Computed values

## RbCa2RhH8 (P-3m1, trigonal)
DFT (r2SCAN) results
ΔE_f: -0.5 eV/atom

## SnNb2S4 (R-3m, rhombohedral)
DFT (r2SCAN) results
magnetization M: 0.0 μB per atom

## Hf2CN (R-3m)
DFT (r2SCAN) results
electron-phonon resistivity at 300 K: 11 micro-ohm cm

## BaMg2Sb2 (P-3m1, trigonal)
r2SCAN+rVV10 results
electron DOS mass: 1.27 m₀
electron effective mass in the lightest direction: 0.26 m₀
maximum directional electron effective mass: 1.74 m₀
vertical energy gap from the conduction band edge to the next band up: 2.01 eV
m*_DOS,h: 0.98 m₀
hole effective mass in the lightest direction: 0.42 m₀

## calcite (CaCO3)
hybrid DFT (HSE06) results
calculated energy band gap: 7.1 eV

## GaAl2AsS3 (Cm, monoclinic)
r2SCAN+rVV10 with independent particles and HSE06's gap results
IPA optical dielectric constant: 5.78
polarization anisotropy of the absorption onset: 1.07 eV
maximum theoretical power conversion efficiency (PCE) of a solar absorber layer 500 nm thick: 6.7 %
absorption coefficient at 589 nm: 0.00 per μm

## PbCl2-type ThS2
DFT (r2SCAN) results
density ρ: 7.24 g/cm³
ΔE vs. competing phases: 13 meV atom⁻¹
cohesive energy: 6.25 eV/atom
expt.: density = 7.3 g/cm³ (pycnometry), cohesive energy = 6.15 eV per atom (heats of formation)

## NaSbSe2 (Cc, monoclinic)
DD-RSH-CAM with spin-orbit coupling results
calculated bandgap difference (lowest direct − fundamental, DD-RSH-CAM): 0.10 eV

## WNiB2(210) (Pnma, orthorhombic), without spin polarization
DFT (r2SCAN) results
surface formation energy: 2.5 J m⁻²

## RbF·H2O (Pnma)
hybrid DFT (HSE06) results
calculated energy band gap: 7.5 eV

## Nb2TeSI2 (Imm2, orthorhombic)
r2SCAN+rVV10 results
density ρ: 6.14 g/cm³
ΔE vs. competing phases: 10 meV atom⁻¹
cohesive energy: 4.50 eV/atom

## Na2PdH5 (P4/mmm, tetragonal)
DFT (r2SCAN) results
r2SCAN-calculated λ × mean-squared phonon energy: 3233 meV²
r2SCAN logarithmically averaged phonon energy ħω_log: 73.8 meV

## V2AlC MAX phase (P63/mmc)
r2SCAN+rVV10 results
ΔE_f: -0.6 eV/atom
expt.: formation enthalpy = -188 kJ/mol (give or take 0.037, at 298 K, from a reaction's equilibrium temperature)

## TcIr2 (Cmcm, orthorhombic), wavelength: 633, thickness: 10
r2SCAN, from the optical spectrum results
free-carrier plasma energy: 6.27 eV

## Mg2Hg2In (I4mm)
DFT (r2SCAN) results
ΔE_f: -0.1 eV/atom

## Ca2Cu2Ga (Immm, orthorhombic)
r2SCAN, from the optical spectrum results
free-carrier plasma energy: 4.46 eV

## Sb3AsO6 (P-1)
r2SCAN+rVV10 results
ΔE_f: -1.4 eV/atom

## LiMgSn4 (P4/mmm)
DFT (r2SCAN) results
density ρ: 5.86 g/cm³
ΔE vs. competing phases: 139 meV atom⁻¹
cohesive energy: 2.76 eV/atom
DOS at E_F: 0.42 per eV per atom

## LaRh3Ga2 (P6/mmm, hexagonal)
DFT (PBEsol) results
density ρ: 9.48 g/cm³
DOS at E_F: 0.57 per eV per atom

## Li2CaMg2Tl5 (P4/mmm, tetragonal)
DFT (PBEsol) results
atomic volume: 23 A^3/atom

## NiGaSb (F-43m, cubic)
DFT (r2SCAN) results
density ρ: 7.85 g/cm³
ΔE vs. competing phases: 80 meV atom⁻¹
cohesive energy: 3.57 eV/atom
DOS at E_F: 0.34 per eV per atom

## SrZn4O5 (Amm2)
DD-RSH-CAM with spin-orbit coupling results
calculated bandgap difference (lowest direct − fundamental, DD-RSH-CAM): 0.00 eV

## Li2PtZnGa2 (P-3m1)
DFT (r2SCAN) results
compression modulus: 89 GPa

## NaPtAs (P21/c)
DFT (r2SCAN) results
calculated energy band gap: 0.0 eV